DFT results

According to DFT (PBEsol), Co4PtNi (space group P-6m2, No. 187) has a net magnetization of 1.3 μB/atom.

According to v2-sregTM, MnPt7 (space group I4/mmm, No. 139) has a net magnetization of 0.6 μB/atom.

At the AM05 level, TiWAl10 (space group P312, No. 149) shows a net magnetization of 0.0 μB/atom.

At the HSE03 level, Co5Ni6Al (space group Immm, No. 71) shows a net magnetization of 1.1 μB/atom.

At the DFT (LDA) level, NiFe (space group R-3m) shows a net magnetization of 1.5 μB/atom. In experiments on NiFe (alloy, Fm-3m), the saturation moment per atom is 1.64 μB (magnetic induction).

At the DFT (LDA) level, LuNi5 (space group P6/mmm, No. 191) shows a net magnetization of 0.1 μB/atom.

According to DFT (r2SCAN), CrTe (chromium monotelluride) (space group I-4m2, No. 119) (remark: not the ground state) has a net magnetization of 0.0 μB/atom. Measurements on CrTe (P63/mmc) find a saturation moment per atom of 1.2 μB (extrapolated to 0 K).

At the rev-vdW-DF2 level, Mn2Cl2BrI (space group R3m) (+1% uniaxial strain along [0001], other dimensions held) shows a net magnetization of 1.7 μB/atom.

According to DFT (PBEsol), Cu2GaMnSe4 (space group I-42m, No. 121) has a net magnetization of 0.5 μB/atom.

According to rev-vdW-DF2, SrFe2O6 (space group P-31m, No. 162) (remark: not the ground state) has a net magnetization of 0.7 μB/atom.

At the OFR2 level, Ba3NbFe2S9 (space group P-3m1, No. 164) (0.5 GPa) shows a net magnetization of 0.5 μB/atom.

According to PBEsol+SOC, Cu2Sb-type MnAlGe (space group P4/nmm) has a net magnetization of 0.6 μB/atom. Experiment gives MnAlGe (P4/nmm) a saturation moment per atom of 0.567 μB (Cu2Sb type).